DFT results

[DFT (r2SCAN)] TaWCo (space group P3m1), on the lattice of TaWMo: density of states N(E) averaged over approximately EF ± 0.2 eV = 1.009 states/eV per atom, mean Fermi velocity ⟨vF⟩ = 2.993 10⁵ m/s, DOS spin polarization near EF = -0.03 %, highest spin moment of any atom = 1.922 Bohr magnetons
[LAK] LiYZnP2 (space group Pmmm): density of states N(E) averaged over approximately EF ± 0.2 eV = 0.186 states/eV per atom
[DFT (PBE)] Co₂HfSi₂ (space group I4/mmm, No. 139), (001) plane strained biaxially by -0.8%: density of states N(E) averaged over approximately EF ± 0.2 eV = 0.486 states/eV per atom, strain energy = 1.787 meV/atom, half-trace of the in-plane stress tensor (compression negative) = -2.853 GPa
[DFT (PBE)] W3Mo (space group R-3m), +1% biaxial strain in the (0001) plane: density of states N(E) averaged over approximately EF ± 0.2 eV = 0.499 states/eV per atom, mean Fermi velocity ⟨vF⟩ = 7.561 10⁵ m/s, strain energy = 4.881 meV/atom, half-trace of the in-plane stress tensor (compression negative) = 5.012 GPa
[DFT (PBE)] L12 Fe3Pt (space group Pm-3m): density of states N(E) averaged over approximately EF ± 0.2 eV = 1.122 states/eV per atom, mean Fermi velocity ⟨vF⟩ = 3.090 10⁵ m/s, DOS spin polarization near EF = -60.99 %, G_VRH = 29.36 GPa, VRH Young's modulus = 83.40 GPa, C11 = 185.2 GPa
[DFT-LDA] TiSnS4, sheet: density of states N(E) averaged over approximately EF ± 0.2 eV = 0.153 states/eV per atom
[r2SCAN+rVV10] Fe2Co3Ni3 (space group P-4m2): density of states N(E) averaged over approximately EF ± 0.2 eV = 0.635 states/eV per atom, DOS spin polarization near EF = -56.89 %, highest spin moment of any atom = 2.968 Bohr magnetons
[WC] α′-Ag3In (space group Pm-3m): density of states N(E) averaged over approximately EF ± 0.2 eV = 0.307 states/eV per atom
[DFT-LDA] MoOS (space group P4/nmm), on the lattice of ZrOS: density of states N(E) averaged over approximately EF ± 0.2 eV = 1.161 states/eV per atom
[MS2] Ba₂TiNbO₆ (space group P4/mmm, No. 123), fixed Pb₂TiNbO₆ cell: density of states N(E) averaged over approximately EF ± 0.2 eV = 0.198 states/eV per atom
[DFT (r2SCAN)] LaRu₂P₂ (space group I4/mmm, No. 139), (110) plane strained biaxially by -2.4%: density of states N(E) averaged over approximately EF ± 0.2 eV = 0.476 states/eV per atom, strain energy = 19.59 meV/atom, half-trace of the in-plane stress tensor (compression negative) = -7.588 GPa
[revPBE+D3(BJ)] dhcp Al (space group P63/mmc): density of states N(E) averaged over approximately EF ± 0.2 eV = 0.384 states/eV per atom, E − E_fcc = 15.97 meV/atom
[LAK] BaPtIn (space group P6̄m2, No. 187): density of states N(E) averaged over approximately EF ± 0.2 eV = 0.710 states/eV per atom, mean Fermi velocity ⟨vF⟩ = 4.557 10⁵ m/s
[DFT (PBEsol)] Li4ReO4 (space group I4/m): density of states N(E) averaged over approximately EF ± 0.2 eV = 0.184 states/eV per atom, DOS spin polarization near EF = 10.14 %, highest spin moment of any atom = 0.052 Bohr magnetons
[RPBE] Ag₂O₃ (disilver trioxide) (space group Pn3̄m, No. 224): density of states N(E) averaged over approximately EF ± 0.2 eV = 0.762 states/eV per atom
[DFT-LDA] SrMn₂As₂ (space group P3̄m1, No. 164), (0001) plane strained biaxially by -2% (remark: not the ground state): density of states N(E) averaged over approximately EF ± 0.2 eV = 0.766 states/eV per atom, DOS spin polarization near EF = 21.35 %, highest spin moment of any atom = 1.995 Bohr magnetons [expt.: unstrained SrMn2As2 (trigonal CaAl2Si2-type, P-3m1): ordered moment 3.6 μB (for Mn, neutron diffraction)]